Computed values

Calculations on ZrGa2-type TiAl2 (+2.25% uniaxial strain along [001], other dimensions held) with PBE yield a lowest optical phonon frequency at Γ (imaginary shown as negative) of 215.0 cm-1.
Calculations on WMoB4 (P-6m2) with SCAN yield a N(E) within ~0.4 eV of EF of 0.268 states/eV per atom.
Calculations on Pb2LaTaO6 (#25) with PBE (remark: doubtful: it includes the strain energy of another functional's geometry) yield a formation energy from the elements of -2.2 eV per atom.
With revTPSS, we obtain for ordered ZnTe0.75Se0.25 (#215) a volume of 27 A^3/atom.
With PBE, we obtain for PbCdSeTe (#160) (+1.2% biaxial strain in the (10-10) plane) a volume of 30 A^3/atom.
Calculations on Ti3Co3Ge2Si (#174) with SevenNet-l3i5 (machine-learned potential) yield a lowest optical phonon frequency at Γ (imaginary shown as negative) of 87.95 cm-1.
Calculations on NbSiCSn (#160) with rev-vdW-DF2 yield a N(E) within ~0.2 eV of EF of 0.699 states/eV per atom.
With r2SCAN, we obtain for TaPbSe2 (P-6m2) (+6.75% shear strain between [0001] and [1-100]) a N(E) within ~0.2 eV of EF of 0.420 states/eV per atom and a mean Fermi velocity ⟨vF⟩ of 5.214 10⁵ m/s.
With LDA (VWN), we obtain for cubic Ni4N (+1% biaxial strain in the (110) plane, other dimensions held) a magnetic moment of 0.3 μB/atom.
Calculations on Hg2GeSe4 (#82) (+1.5% biaxial strain in the (100) plane) with HSE06@PBE yield a calculated electronic band gap of 1.1 eV. Experiment gives unstrained Hg2GeSe4 (I-4) a band gap of 1.17 eV (powder, UV-vis diffuse reflectance).
Calculations on Cr2PCl (#115) with PBE yield a maximum spin magnetic moment on a single atom of 3.652 μ_B.
Calculations on HfTi4N5 (R-3m) with r2SCAN+SOC yield a N(E) within ~0.2 eV of EF of 0.405 states/eV per atom.